Simulation summary

Ta-Mo-W-Co compound Ta$_{6}$Mo$_{2}$W$_{3}$Co [Immm] by r2SCAN+rVV10 → cell volume per atom 16.2 Å^3/atom
NiPtAl2O8 [Pmmm] by DFT-r2SCAN → cell volume per atom 9.4 Å^3/atom
Ba8SbAs3H4 [I4mm] by PET-MAD-S 1.6 (machine-learned potential) → cell volume per atom 29.7 Å^3/atom
In$_{3}$Ga$_{2}$As$_{2}$PSb$_{2}$ [C2] by PET-OMat-S (machine-learned potential) → cell volume per atom 29.1 Å^3/atom
Ta-Mn-Fe compound Ta$_{2}$MnFe [Fm$\bar{3}$m] by DFT-PBEsol → cell volume per atom 13.9 Å^3/atom
ZnInGaSnN4 [Pm] by GAM → cell volume per atom 14.4 Å^3/atom
L12 Co$_{3}$Pd by MACE-MPA-0 (machine-learned potential) → cell volume per atom 12.2 Å^3/atom
tantalum iridium silicide TaIr$_{3}$Si$_{2}$ [P4/mmm] by r2SCAN+D3(BJ) → cell volume per atom 13.7 Å^3/atom
Na$_{9}$Ag$_{3}$Sb$_{4}$O$_{16}$ [P2] by DFT-r2SCAN → cell volume per atom 12.8 Å^3/atom
Al$_{3}$BAs$_{4}$ [Cm] by rev-vdW-DF2 → cell volume per atom 20.8 Å^3/atom
Hg2Zn5Cd3S2Te8 [P1] by DFT-PBEsol → cell volume per atom 28.8 Å^3/atom
L12 ZrPt$_{3}$ [Pm$\bar{3}$m] by r2SCAN+D3(BJ) → cell volume per atom 16.0 Å^3/atom; vs expt.: volume = 15.88 Å³/atom (diffraction)